Compound & Space group & Case & Theory & Remark & Result & experimental value \\
\hline
AgRe3 & Cmmm, orthorhombic & - & LDA & - & volume per atom 14.9 Å³ per atom & - \\
Zn3CdSe3Te & Pmm2, orthorhombic & - & HISS+SOC & - & bulk modulus K 60 GPa & - \\
GaF & Imma & - & LDA & - & volume per atom 16.2 Å³ per atom & - \\
Zn2CdS3 & P31m, trigonal & - & r²SCAN & - & lowest zone-centre optic mode frequency (negative when imaginary) 58.43 cm^-1; lattice thermal conductivity (κ_xx + κ_yy + κ_zz)/3 at 300 K 10.57 W/mK; lattice thermal conductivity κ_⊥ (normal to c) at 300 K 10.52 W/mK; c-axis lattice thermal conductivity at 300 K 10.68 W/mK; isotopically pure lattice thermal conductivity κ_pure at 300 K, averaged over x, y and z 11.05 W/mK & - \\
FeCuI4 & I-4, tetragonal & - & B1WC & not the ground state & theoretical band gap 1.28 eV & - \\
Al4AsSb3 & P-4m2, tetragonal & - & PET-MAD-S 1.6 (machine-learned potential) & - & elastic constant C44 41.37 GPa; Voigt-Reuss-Hill Poisson ratio ν_VRH 0.260; calculated Vickers hardness (empirical relation) 4.680 GPa; aggregate compressional wave velocity V_P 4.836 km/s; v_t (polycrystal) 2.752 km/s; Debye temperature from elastic constants 300.6 K & - \\
Na2RbPS4 & I-42m & - & GGA-PBEsol & without LO-TO splitting & highest-frequency Γ mode without LO–TO splitting 531 cm^-1 & - \\
Ba2KSbO & P4/mmm, tetragonal & - & GGA-PBEsol & - & lowest zone-centre optic mode frequency (negative when imaginary) 33.64 cm^-1 & - \\
RbBeAs & P-6m2 & - & r²SCAN & without LO-TO splitting & highest-frequency Γ mode without LO–TO splitting 525 cm^-1 & - \\
La4GePTe2 & P2/m & - & r2SCAN+D3(BJ)+SOC & - & average DOS within approximately ±0.4 eV of the Fermi level 0.321 states/eV per atom & - \\
red ZnP2 & - & - & DD-r2SCANH & - & theoretical band gap 2.24 eV & band gap 2.21 eV (optical spectra) \\
Al2In2N3P & Cm, monoclinic & +1.5% uniaxial strain along [001], other dimensions held & PET-OMat-S+D3(BJ) (machine-learned potential) & - & ΔE vs. the undeformed cell 2.094 meV per atom; σ_uniaxial (tensile > 0) 2.982 GPa & - \\
NiIn2 & Fm-3m & +2% biaxial strain in the (001) plane & vdW-DF3-opt1 & - & average DOS within approximately ±0.2 eV of the Fermi level 0.447 states/eV per atom; Fermi velocity averaged over the Fermi surface 9.578 10⁵ m/s; ΔE vs. the undeformed cell 7.620 meV per atom; average in-plane stress (tensile positive) 3.028 GPa & - \\
Tl2Ba2O5 & Ima2, orthorhombic & -1.2% biaxial strain in the (001) plane & GGA-PBEsol & - & ΔE vs. the undeformed cell 2.239 meV per atom; average in-plane stress (tensile positive) -1.686 GPa & - \\
ZnTiZr2 & P42/mmc, tetragonal & - & WC & - & average DOS within approximately ±0.2 eV of the Fermi level 1.020 states/eV per atom & - \\
HfSrP2 & R-3m, rhombohedral & - & GGA-PBEsol & - & elastic constant C13 56.37 GPa; elastic constant C33 149.9 GPa; elastic constant C44 71.03 GPa; direction-averaged ω_p 2.565 eV; Drude plasma frequency for light polarized in the basal plane 2.697 eV; intraband plasma energy for polarisation parallel to the c axis 2.279 eV & - \\
TaGa & Cmcm & - & GGA-PBEsol & without LO-TO splitting & highest-frequency Γ mode without LO–TO splitting 302 cm^-1 & - \\
Zn4CdSe4Te & Cm, monoclinic & - & HSE & - & theoretical band gap 1.94 eV & - \\
Zn2Be3Te5 & R3m, rhombohedral & - & vdW-DF2 & - & theoretical lowest direct bandgap 1.986 eV & - \\
Al4GaSb5 & I-4, tetragonal & - & GGA-PBEsol & - & theoretical lowest direct bandgap 1.165 eV & Al0.8Ga0.2Sb (alloy, F-43m): band gap 1.49 eV (300 K, cast ingot, p-type 8.6e17 to 2.8e18 cm-3, optical) \\
FeScO3 & R-3c, rhombohedral & - & revTPSS & - & theoretical band gap 0.00 eV & - \\
IrGe & P63/mmc & on the lattice of IrSn & HSE & - & theoretical band gap 0.00 eV & unstrained IrGe (Pnma): band gap 0 eV (a metal, no gap) \\
Ti3N & Cmmm, orthorhombic & - & HSEsol & without LO-TO splitting & highest-frequency Γ mode without LO–TO splitting 727 cm^-1 & - \\
IrMoZrTi & F-43m, cubic & - & rMS-RPBEl & - & volume per atom 16.5 Å³ per atom & - \\
ScYSi & P4/nmm, tetragonal & - & HSEsol & - & lowest zone-centre optic mode frequency (negative when imaginary) 122.0 cm^-1 & - \\
HfZr3Pd2 & P4mm & at 2 GPa & GGA-PBEsol & without LO-TO splitting & highest-frequency Γ mode without LO–TO splitting 229 cm^-1 & - \\
Al3P2As & Pmn21 & - & PET-OMAD-S (machine-learned potential) & - & lowest zone-centre optic mode frequency (negative when imaginary) 74.63 cm^-1; lattice thermal conductivity (κ_xx + κ_yy + κ_zz)/3 at 300 K 31.13 W/mK; isotopically pure lattice thermal conductivity κ_pure at 300 K, averaged over x, y and z 31.13 W/mK & - \\
Ta3Nb4 & I4/mmm & +0.75% biaxial strain in the (110) plane & mBEEF & - & average DOS within approximately ±0.2 eV of the Fermi level 1.507 states/eV per atom & - \\
In6GaP7 & R3m & - & PET-MAD-S 1.6 (machine-learned potential) & - & Voigt–Reuss–Hill shear modulus 31.56 GPa; VRH Young's modulus 81.65 GPa; elastic constant C11 114.2 GPa; elastic constant C12 44.26 GPa; elastic constant C13 37.40 GPa; elastic constant C33 126.9 GPa & - \\
MgCd2ZnSe4 & Pm & at 0.5 GPa & GGA-PBEsol & - & volume per atom 25.9 Å³ per atom & - \\
Ti2N2O & I4/mmm, tetragonal & - & GGA-PBEsol & - & elastic constant C33 254.8 GPa; elastic constant C44 28.04 GPa; Voigt-Reuss-Hill Poisson ratio ν_VRH 0.387; aggregate compressional wave velocity V_P 8.468 km/s; v_t (polycrystal) 3.643 km/s; Debye temperature from elastic constants 509.0 K & - \\
AgNaF2 & P21/m, monoclinic & - & r²SCAN & - & electron effective mass 0.61 m_0 & - \\